At the r2SCAN level, rhombohedral Li2Cu2Si [R-3m, no. 166] shows an E_f of -0.2 eV per atom.

At the r2SCAN level, rhombohedral Na2La2TiW2O12 [R-3, no. 148] (NM calculation) shows an E_f of -2.9 eV per atom.

At the r2SCAN level, BaMn2Ru4O11 [C2/c] shows an E_f of -1.6 eV per atom.

According to r2SCAN+rVV10, orthorhombic CaZnSe2 [Pmn2_1, no. 31] has an E_f of -1.4 eV per atom.

At the r2SCAN level, α-sodium monouranate shows an E_f of -2.8 eV per atom. As measured, it has a formation enthalpy of -1890 kJ/mol, or -2.798 eV/atom (298.15 K, solution calorimetry).

According to r2SCAN+rVV10, CdInSbTe [Cc] has an E_f of -0.3 eV per atom.

At the r2SCAN+rVV10 level, HgCdSn2Sb4 [I-4] shows an E_f of 0.0 eV per atom.

According to r2SCAN+rVV10, orthorhombic Sr3AlSb3 [Cmce, no. 64] has an E_f of -1.1 eV per atom.

According to r2SCAN, hexagonal Nd3AgSiS7 [P6_3, no. 173] has an E_f of -1.8 eV per atom.

According to r2SCAN, L12 ScIr3 [Pm-3m, no. 221] has an E_f of -0.7 eV per atom.

At the r2SCAN0 level, hexagonal NaCaP [P-62m, no. 189] shows an E_f of -1.0 eV per atom.

According to r2SCAN, hexagonal Sc3Co2ZnIn3 [P-62m, no. 189] has an E_f of -0.3 eV per atom.